{"formula": "SrWO₄", "sg": "Cmcm, no. 63", "xc": "r2SCAN", "energy of formation [eV per atom]": -2.8, "experiment": "SrWO4 (tetragonal, I41/a): formation enthalpy = -1656 kJ/mol, or -2.861 eV/atom"}
{"formula": "Cs₄Rb₃GdO₅", "sg": "R3, no. 146", "xc": "PBE", "energy of formation [eV per atom]": -1.4}
{"formula": "Cu3AlS4", "sg": "P-43m", "xc": "derived from the RPA on formation and cohesion (on PBEsol's orbitals)", "formation energy per S atom by the RPA [eV]": -1.17}
{"formula": "Cs₂SiSe₄", "sg": "C2/m, no. 12", "xc": "PBE", "energy of formation [eV per atom]": -0.9}
{"formula": "Pb₂Mg₅Se₇", "sg": "R3̄m, no. 166", "xc": "r2SCAN+rVV10", "Debye mean of the sound speeds [km/s]": 2.87, "highest sound speed in any direction [km/s]": 4.70, "lowest sound speed in any direction [km/s]": 2.39, "acoustic impedance of a polycrystal [MRayl]": 25.5, "least lattice thermal conductivity at 300 K by Cahill's model [W/(m K)]": 0.63}
{"formula": "Heusler Ni₂TiSn", "xc": "PBEsol", "volume [Å³ per atom]": 14, "experiment": "volume = 14.11 Å³/atom (diffraction)"}
{"formula": "Cs₃VO(CO₃)(O₂)₂", "sg": "Cm, no. 8", "xc": "r2SCAN", "mass that the first step gives off as O2 [%]": 5.4}
{"formula": "NiPt2Zn", "sg": "I4/mmm", "xc": "r2SCAN", "energy of formation [eV per atom]": -0.4}
{"formula": "LiMgMn2S4", "sg": "I-4", "xc": "r2SCAN", "energy of formation [eV per atom]": -1.2}
{"formula": "FeAuF₆", "sg": "R3̄, no. 148", "xc": "r2SCAN+U", "density [g/cm³]": 5.67, "energy above competing phases [meV/atom]": 88}
{"formula": "Yb₂AuSb", "sg": "Fm3̄m, no. 225", "case": "no spin", "xc": "PBE", "calculated band gap [eV]": 0.0}
{"formula": "Li₂MoO₄", "sg": "I4̄2m, no. 121", "xc": "r2SCAN", "energy of formation [eV per atom]": -2.3, "experiment": "Li2MoO4 (hexagonal, R-3): formation enthalpy = -1521 kJ/mol"}